Simulation summary

V6Fe7 (R-3m) was studied in DFT (r2SCAN), where its volume per atom equals 12.3 Å^3/atom.
Within AMSET without the carriers' screening of phonons (r²SCAN's bands fitted to HSE06's, with spin-orbit coupling), Al2Fe3Si3 (P-1, #2) is found to have an AMSET-calculated hole mobility μ_h at 600 K of 57 cm² V⁻¹ s⁻¹, a peak thermoelectric power factor (PF) for holes calculated with AMSET at 600 K of 25.3 μW/(cm K²), an AMSET-predicted Seebeck coefficient α at n_h = 10¹⁹ cm⁻³ and T = 600 K of 367 μV/K, a peak p-type ZT at 600 K with an assumed lattice thermal conductivity of 0.92, a μ_h (AMSET, 600 K, second-best axis) of 55 cm² V⁻¹ s⁻¹ and a Fröhlich scattering rate for holes in the pristine material at 600 K of 43.3 per ps.
HfGeO4 (I4_1/a, #88) was studied in r²SCAN with independent particles and HSE06's gap, where absorption reaches 1 per μm (remark: by direct transitions alone, 0.23 eV above the indirect gap), where its E(α = 1 μm⁻¹) equals 6.44 eV.
In the lab, Ga2.5As1.5Se1.5 (alloy, sphalerite, F-43m) shows a band gap of 1.6 eV (conductivity and Hall vs temperature). Ga5As3Se3 (Pmm2) was studied in DD-r²SCANH with spin-orbit coupling, where its calculated bandgap energy equals 1.51 eV.
Within DFT (r2SCAN), TaHf5C6 (C2/m, #12) is found to have a net magnetization of 0.00 μB/atom.
MnFeCo2 (Fm-3m) was studied in DFT (r2SCAN), where its volume per atom equals 11.5 Å^3/atom.
Within r²SCAN with the coupling to phonons, LiSc3Rh4 (R-3m) is found to have a Sommerfeld coefficient γ (r2SCAN, SOC-corrected where applicable) of 8.39 mJ/(mol K²).
CaSbO2Cl (Cmcm) was studied in hybrid DFT (HSE06), where its calculated lowest direct bandgap equals 4.56 eV.
Within AMSET (on r²SCAN's bands), 2H-NbLiSe2 is found to have an electron mobility in the photodiode of 258.4 cm² V⁻¹ s⁻¹ and a hole drift mobility in the photodiode of 247.7 cm² V⁻¹ s⁻¹.
Within DFT (r2SCAN), Mg2ScCr3S8 (R-3m) is found to have a theoretical density of 3.07 g/cm3, an energy above the lowest-energy combination of other phases of 21 meV per atom and a cohesive energy E_c of 4.40 eV atom⁻¹.
Within DFT (r2SCAN), GaCoMn(0001) (P3m1, #156) is found to have a surface energy σ of 2.04 J/m2.
Within anisotropic Eliashberg theory in r²SCAN, Hf3Nb2B6 (Cmmm) is found to have a superconducting transition temperature from anisotropic Eliashberg theory with the r2SCAN functional of 0.0 K.
Ni7Ta3(21-3) (P-1, #2) (nonmagnetic calculation) was studied in r²SCAN+rVV10, where its workfunction equals 4.89 eV.
Ba3Ru2O7 (I4/mmm) was studied in DFT (r2SCAN) (remark: the magnetic order is undecided), where its net magnetization equals 0.34 μB/atom.
Within DFT (r2SCAN), Al3Co2(001) (I4/mmm, #139) is found to have a workfunction of 3.43 eV.
As measured, ZrSrSi2O7 (P21/c) has a volume of 13.28 Å³/atom (295 K, diffraction). ZrSrSi2O7 (P2_1/c, #14) was studied in r²SCAN+rVV10, where its volume per atom equals 13.2 Å^3/atom.
Within r²SCAN+rVV10, SnOHBr (C2/m, #12) is found to have a net magnetization of 0.00 μB/atom.
Within DFT (r2SCAN), Zr3Sc5N8 (R-3m, #166) is found to have a plasma energy ħω_p (r2SCAN) of 5.86 eV, a r2SCAN square-wire resistivity ρ (w = 8 nm, T = 300 K) of 28.5 uOhm cm, a phonon-limited resistivity at 77 K from the Ziman formula (r2SCAN) of 0.51 uOhm cm, a Drude momentum relaxation time at T = 300 K calculated with r²SCAN of 12.1 fs, a r2SCAN relative temperature coefficient of the electron-phonon resistivity, d(ln ρ)/dT, at 300 K of 0.500 % per K and a resistivity anisotropy ρ_max/ρ_min of 1.01.
MnAlSn (P4/nmm) was studied in DFT (r2SCAN), where its theoretical density equals 6.06 g/cm3, its energy above the lowest-energy combination of other phases equals 122 meV per atom, its cohesive energy E_c equals 3.45 eV atom⁻¹ and its DOS at E_F equals 0.59 per eV per atom.
GaInN2 (I-42d, #122) was studied in DFT (r2SCAN), where its net magnetization equals 0.00 μB/atom.
Within DFT (r2SCAN), Ba3Ru2O9 (R-3m) is found to have a volume per atom of 13.8 Å^3/atom.
Pd6Se (Pnma, #62) was studied in DFT (r2SCAN), where its E_f equals -0.04 eV atom⁻¹.
Bi4Nb2O11 (P-1) was studied in G0W0 with spin-orbit coupling, where its calculated bandgap energy equals 3.72 eV.
AlHg2AgTe4 (I-4, #82) was studied in hybrid DFT (HSE06), where its calculated lowest direct bandgap equals 0.92 eV.
Within DFT (r2SCAN), Pd6AgHg5 (P2/m) is found to have a net magnetization of 0.00 μB/atom.
ZrSc4O(01-18) (R-3m, #166) was studied in DFT (r2SCAN), where its surface energy σ equals 1.26 J/m2.
HfGeO3 (R-3) was studied in AMSET without the carriers' screening of phonons (r²SCAN's bands fitted to HSE06's, with spin-orbit coupling), where its Fröhlich scattering fraction for holes in the impurity-free crystal at 900 K equals 99 %, its p-type power factor anisotropy at 900 K (AMSET, best-axis peak over worst-axis value at the same doping) equals 1.7, its AMSET best-axis power factor S²σ at optimal hole doping at 900 K equals 2.6 μW/(cm K²), its AMSET electrical conductivity at 900 K for a hole concentration of 10¹⁹ cm⁻³ equals 7 S/cm and its hole mobility at p = 10¹⁹ cm⁻³ and 900 K (AMSET) equals 4 cm² V⁻¹ s⁻¹.
Within DFT (r2SCAN), Sc4Zn3Ga (R-3m) is found to have a shear modulus of 52 GPa and an elastic modulus (E) of 128 GPa.
Cd2Ba3P4 (C2/m, #12) was studied in r²SCAN+rVV10, where its shear modulus equals 30 GPa and its elastic modulus (E) equals 76 GPa.
GaCdSbS (R3m, #160) was studied in r²SCAN+rVV10, where its theoretical density equals 5.21 g/cm3, its energy above the lowest-energy combination of other phases equals 14 meV per atom and its cohesive energy E_c equals 3.04 eV atom⁻¹.
Within r²SCAN+U, Mo2MgO4 (Fd-3m, #227) (temperature: 300) is found to have a 4-phonon to total scattering rate ratio τ_4ph⁻¹/τ_tot⁻¹ for heat-carrying modes (phonon BTE, r2SCAN+U, 300 K) of 3.1 % and a phonon mean free path at 50% cumulative lattice thermal conductivity at 300 K (BTE, r2SCAN+U) of 117.0 nm.
BeCu2GeS4 (I-42m, #121) was studied in strained cells' levels (r²SCAN, without spin-orbit coupling), where its hole deformation potential Ξ_h equals 1.6 eV.